* YTaO4 (space group P-4m2): DFT (r2SCAN) (remark: doubtful) average electron effective mass 0.75 m_e
* ordered Hf0.8Zr0.2S0.4Se1.6 (space group P-3m1), at 1.5 GPa: HSE06@PBE calculated smallest direct gap 2.046 eV
* B5GaN3P3 (space group Amm2): PBE+D3(BJ) calculated bandgap 0.51 eV
* delta2-MoN, +2.4% [0001] uniaxial strain: DFT-PBEsol atomic volume 9.9 Å^3/atom; vs observed: unstrained MoN (P63mc): volume 10.01 Å³/atom (diffraction)
* ordered Sn0.5Ge0.5O2 (space group Cmmm): SevenNet-0 (machine-learned potential) (remark: without LO-TO splitting) top zone-centre optical mode 757 cm-1
* InNbO6Pb2 (space group Pmm2), lattice parameters set to Pb2InVO6 values: DFT-PBE calculated smallest direct gap 2.336 eV
* MnReS4 (space group P-1), -0.75% [001] uniaxial strain: MACE-MPA-0+D3(BJ) (machine-learned potential) atomic volume 17.4 Å^3/atom
* Co3Pb2 (space group R-3m): LDA (VWN) total magnetic moment per atom 0.68 μB per atom
* LaN (space group Fm-3m), lattice parameters set to PrN values: DFT (r2SCAN) total density of states (TDOS) at E_F 0.213 states/eV per atom, mean magnitude of the group velocity on the Fermi surface 3.307 10⁵ m/s
* ordered CdS0.5Se0.5 (space group R-3m): PW91 heat of formation -0.56 eV atom⁻¹
* BaMn2O4 (space group Cmcm): PBE+U cell length a 8.595 Å, lattice parameter b 23.28 Å, unit cell dimension c 4.152 Å
* ordered Zr0.5Ti0.5VCo2Si2 (space group Pm), ε_biax = -2% in the (001) plane: PET-OMat-S (machine-learned potential) atomic volume 12.7 Å^3/atom
* rhombohedral KNbO3 (space group R3m): DFT-PBE compression modulus 100 GPa; vs observed: KNbO3 (perovskite, Amm2): bulk modulus 138 GPa
* O5V2 (space group I4/mmm): DFT-PBE N(E) within ~0.2 eV of E_F 0.305 states/eV per atom
* EuGe2P2 (space group P42mc): PBE+U atomic volume 23.7 Å^3/atom
* ilmenite-type LiNbO3 (space group R-3): HSE06@PBE calculated bandgap 5.90 eV; vs observed: LiNbO3 (R3c): band gap 4.0 eV (approximate value)